Simulation summary

Compound & Symmetry & Case & expt. & Theory & Remark & Result \\
\hline
MgCdSe2 & Amm2 & +1% biaxial strain in the (100) plane, other dimensions held & - & HSE & - & onset of strong absorption (10 per μm) 3.633 eV; reflectance at 589 nm 15.70 %; refractive index at 589 nm 2.313; extinction coefficient at 589 nm 0.001; refractive index at 193 nm 2.444; extinction coefficient at 193 nm 1.517 \\
CHf2Tl MAX phase & - & - & - & OFR2 & - & density of states within about 0.2 eV of the Fermi level 0.248 states/eV per atom \\
AlIn5P4Sb2 & Cm, no. 8 & - & - & HSE12s & - & calculated band gap 0.64 eV \\
MgCd2ZnTe4 & R3m & R3m order with 10% unlike pairs & - & r²SCAN & - & formation energy -0.67 eV per atom \\
Cu2ZnGeSTe3 & Cm & - & - & optPBE-vdW & - & calculated band gap 0.00 eV \\
Mg4SSe2Te & I-42m, no. 121 & - & - & LAK & - & calculated band gap 3.44 eV \\
ScCsMo2O8 & P-3m1 & - & - & PBEsol0 & - & calculated smallest direct gap 6.027 eV \\
ε-iron monosilicide & P213, no. 198 & [110] axis strained uniaxially by -1.5% & unstrained FeSi (P213): smallest direct gap 0.08 eV (single crystal, 4.2 K, infrared reflectivity and THz spectroscopy) & M06-SX & doubtful: the k-points may have missed a band edge, or a crossing of bands & calculated smallest direct gap 2.130 eV \\
IrLaLu5Se2 & Amm2, no. 38 & - & - & HSE & - & density of states within about 0.2 eV of the Fermi level 0.487 states/eV per atom \\
2H-niobium disulfide & - & - & - & GFN1-xTB (tight binding) & doubtful: it relaxed to a cell whose proportions differ from the given one's by over 8% & density of states within about 0.2 eV of the Fermi level 1.454 states/eV per atom; energy relative to the R3m structure 8.65 meV/atom \\
AlBaGa2Zn & Imm2, no. 44 & - & - & HSE & - & calculated band gap 0.00 eV \\
Ga4HfSc2 & Immm, no. 71 & - & - & SevenNet-0 (machine-learned potential) & - & bulk modulus 100 GPa \\
CuPbY & P63/mmc, no. 194 & - & - & rev-vdW-DF2 & - & volume 22.3 Å³ per atom \\
SnSiTe3 & P-31m & -0.75% biaxial strain in the (0001) plane & - & mTASK & - & density of states within about 0.2 eV of the Fermi level 0.336 states/eV per atom \\
HfZr & P-6m2 & - & - & rSCAN & - & volume 22.8 Å³ per atom \\
CoPd5 & Cmmm, no. 65 & P = 2.5 GPa & - & r²SCAN & - & volume 14.3 Å³ per atom \\